DFT results

lutetium sesquioxide (Lu2O3) (R-3c, rhombohedral) by DFT-r2SCAN -> mean atomic volume 14 Å³/atom [experiment: Lu2O3 (I213): volume = 13.94 Å³/atom (diffraction)]
AgCoF6K2 (C2/m, monoclinic) by r2SCAN+U -> mean atomic volume 15 Å³/atom
Al2Pt7Y3 (R-3m, rhombohedral) by DFT-PBE -> mean atomic volume 18 Å³/atom
Co2H2Li (P-3m1, trigonal) by DFT-PBEsol -> mean atomic volume 7 Å³/atom
Cs3RuO4 (Imm2) by r2SCAN+rVV10 -> mean atomic volume 24 Å³/atom
CsLi2CuS2 (I4/mmm) by r2SCAN+rVV10 -> mean atomic volume 22 Å³/atom
Al4NiPt (P4/mmm, tetragonal) by DFT-r2SCAN -> mean atomic volume 16 Å³/atom
AsF4Fe2Y (C2, monoclinic) by r2SCAN+U -> mean atomic volume 18 Å³/atom
CuFe2S4Tl (Fmm2, orthorhombic) by HSE06+D3 -> mean atomic volume 26 Å³/atom
AsCl6Cs2In (Fm-3m, cubic) by r2SCAN+rVV10 -> mean atomic volume 31 Å³/atom
Co2Nb4O13 (C2/m, monoclinic) by r2SCAN+U -> mean atomic volume 13 Å³/atom
B2Li2Rh3 (Pbam, orthorhombic) by DFT-r2SCAN -> mean atomic volume 11 Å³/atom
CaMgN2 (P63/mmc, hexagonal) by DFT-HSE06 -> mean atomic volume 12 Å³/atom
BiCePd2Sb (P4/nmm, tetragonal) by DFT-r2SCAN -> mean atomic volume 24 Å³/atom
H4HfV2 (I41/a, tetragonal) by DFT-r2SCAN -> mean atomic volume 8 Å³/atom
Tl2AgBS3 (R3) by r2SCAN+rVV10 -> mean atomic volume 26 Å³/atom
LaIrB (P213) by DFT-PBE -> mean atomic volume 18 Å³/atom
CsF4Sc (P4/mmm, tetragonal) by r2SCAN+rVV10 -> mean atomic volume 18 Å³/atom
Na5Ni3H12 (Im-3m) by DFT-PBE -> mean atomic volume 9 Å³/atom
BaAu2Se2 (C2/m) by DFT-r2SCAN -> mean atomic volume 28 Å³/atom
F6HgTl2Zn (R-3, rhombohedral) by DFT-HSE06 -> mean atomic volume 16 Å³/atom
LaO6OsRa2 (Pc, monoclinic) by DFT-r2SCAN -> mean atomic volume 17 Å³/atom
CrF6MgRb2 (I4/mmm, tetragonal) by r2SCAN+U -> mean atomic volume 14 Å³/atom
Fe4Ga3Pd2Ti3 (P-3m1, trigonal) by DFT-r2SCAN -> mean atomic volume 14 Å³/atom
Ba2AlTaO6 (Fm-3m) by DFT-PBE -> mean atomic volume 13 Å³/atom
cadmium hafnate (CdHfO3) (Pnma, orthorhombic) by DFT-r2SCAN -> mean atomic volume 12 Å³/atom
ditellurium bromide (Te2Br) (Pmmn, orthorhombic) by DFT-r2SCAN -> mean atomic volume 40 Å³/atom [experiment: Te2Br (Pnma): volume = 31.98 Å³/atom (diffraction)]
potassium calcium trifluoride (KCaF3) (R3c, rhombohedral) by r2SCAN+rVV10 -> mean atomic volume 16 Å³/atom
BaVF6 (P-1) by r2SCAN+U -> mean atomic volume 14 Å³/atom
Cs2AuCl (P4/mmm) by r2SCAN+rVV10 -> mean atomic volume 36 Å³/atom
anti-bixbyite trizinc dinitride by DFT-HSE06 -> mean atomic volume 12 Å³/atom
TlAlF4·H2O (P-1, triclinic) by DFT-r2SCAN -> mean atomic volume 12 Å³/atom